First-principles data

At the r²SCAN level, AlHfIrRu (F-43m, No. 216) (+2% uniaxial strain parallel to [111]) (remark: without LO-TO splitting) shows a highest-frequency Γ mode without LO–TO splitting of 289 cm-1.
According to PBEsol, Ca2NbO6Sc (R-3, No. 148) has a hole effective mass m_h* harmonically averaged over directions of 0.742 mₑ.
At the rVV10 level, InSbSeTe2 (C2/m, No. 12) (+2% uniaxial strain parallel to [010]) shows a strain energy of 1.799 meV per atom and an axial stress under uniaxial loading (tensile positive) of 0.899 GPa.
According to HSE06, SrAl2PtPb (I4mm) has a lowest Γ-point phonon frequency excluding acoustic modes (imaginary reported as negative) of 66.42 cm-1.
At the SevenNet-l3i5 (machine-learned potential) level, BKS4Si (I-4, No. 82) shows a formation energy from the elements of -0.66 eV atom⁻¹.
At the PBEsol level, MoRu2 (Cmcm, No. 63) shows a calculated bandgap energy of 0.00 eV.
At the PBEsol level, Cd2Pb2SeTe3 (P3m1, No. 156) shows an average high-frequency dielectric constant of 9.025 and a long-wavelength index of refraction (isotropic average) of 3.004.
At the r²SCAN level, barium aluminosilicate (P-3, No. 147) shows a formation energy from the elements of -3.32 eV atom⁻¹. When BaAl2Si2O8 (phase not stated) is measured, the formation enthalpy is -4222.1 kJ/mol (298 K).
At the r2SCAN+D3(BJ) level, H2InBr5 (P1) shows a formation energy from the elements of -0.76 eV atom⁻¹.
At the HSE06 level, InNZr2 (P63/mmc, No. 194) (remark: doubtful: it includes the strain energy of another functional's geometry) shows a formation energy from the elements of -1.19 eV atom⁻¹.
According to LDA, SiSn (R-3m, No. 166) has a calculated bandgap energy of 0.00 eV.
At the CHGNet 0.3.0 (machine-learned potential) level, CuPd5Ti2 (I4/mmm, No. 139) (-3.6% (001) biaxial strain) (remark: without LO-TO splitting) shows a highest-frequency Γ mode without LO–TO splitting of 223 cm-1.
At the PET-MAD-S 1.6 (machine-learned potential) level, HfSe9Sn4Te (P3m1, No. 156) (remark: doubtful: it includes the strain energy of another functional's geometry) shows a formation energy from the elements of -0.58 eV atom⁻¹.
At the PBEsol level, Al2AsIn2P3 (Amm2, No. 38) shows a formation energy from the elements of -0.36 eV atom⁻¹.
At the BEEF-vdW level, Al3GaP2Sb2 (Cm, No. 8) shows a formation energy from the elements of -0.32 eV atom⁻¹.
According to PBEsol on HSE06 bands + SOC, AlIn2Sb3 (P3m1, No. 156) has a mean mobility of electrons over crystal directions at 300 K of 15970 cm²/Vs, a μ_e in the basal plane at 300 K of 16050 cm²/Vs, an electron mobility parallel to c at 300 K of 15800 cm²/Vs, a hole mobility at 300 K averaged over x, y and z of 902.0 cm²/Vs, a hole mobility in the ab plane at 300 K of 1189 cm²/Vs and a μ_h along c at 300 K of 327.6 cm²/Vs.
At the rMS-RPBEl level, N3Sc2Ti (P-3m1, No. 164) shows a density of states within about 0.2 eV of the Fermi energy of 0.223 states/eV per atom.
According to HSE06, Ag2Au2SeS (Pm) has a calculated bandgap energy of 1.57 eV.
According to PET-OMat-S (machine-learned potential), AsBGaN (Pmc21, No. 26) has a G_Hill of 72.71 GPa, a VRH Young's modulus of 183.7 GPa, a Poisson's ratio from the Hill-averaged bulk and shear moduli of 0.263, a polycrystalline longitudinal elastic wave velocity v_l of 6.468 km s⁻¹, a polycrystalline transverse sound velocity of 3.668 km s⁻¹ and a θ_D^el of 516.2 K.
At the r²SCAN level, In5Ga3Sb8 (I-4m2) shows an atomic volume of 32.8 A^3/atom.
At the GFN1-xTB (tight binding) level, Al3As2InP2 (P-4m2, No. 115) shows an atomic volume of 22.9 A^3/atom.
According to PBEsol, SeTi2 (P63/mmc, No. 194) has an atomic volume of 16.9 A^3/atom. When SeTi2 (Pnnm) is measured, the volume is 16.46 Å³/atom (diffraction).
According to PBEsol, CaZrGeO5 (C2/c) has a conduction-band effective mass of 0.49 mₑ.
At the HSE06 level, AuCa2O6Sc (Fm-3m, No. 225) shows a formation energy from the elements of -1.98 eV atom⁻¹.
According to PBEsol, BaS2 (Immm) (+3.6% biaxial strain in the (010) plane, other dimensions held) has a strain energy of 17.69 meV per atom and an average in-plane stress (σ_xx + σ_yy)/2 (tensile > 0) of 2.520 GPa.
According to PBEsol, BeTe2Zn (P-4m2, No. 115) (+1.5% uniaxial strain parallel to [001]) (remark: without LO-TO splitting) has a highest-frequency Γ mode without LO–TO splitting of 477 cm-1.
According to PET-MAD-S 1.6 (machine-learned potential), Se3SnTeZn2 (Cm, No. 8) has a bulk elastic modulus of 40 GPa.
According to PBEsol, Bi2O7Te2 (C2/m, No. 12) (remark: doubtful) has a hole effective mass m_h* harmonically averaged over directions of 1.937 mₑ.
At the MACE-MPA-0 (machine-learned potential) level, Ga3Ir2Ti3 (P-62m, No. 189) shows a formation energy from the elements of -0.66 eV atom⁻¹.
According to LDA, Ge2LaO8Ta (I-4, No. 82) (remark: doubtful: it includes the strain energy of another functional's geometry) has a formation energy from the elements of -2.70 eV atom⁻¹.
According to BLYP+U, chalcopyrite ZnSnN2 (I-42d) (remark: doubtful: the gap is so narrow that the bands may be crossed or inverted) has a calculated E_g^dir of 0.141 eV.
According to PET-OMat-S (machine-learned potential), Ga3O7V (R3m, No. 160) (+2% (11-20) biaxial strain) has an atomic volume of 12.7 A^3/atom.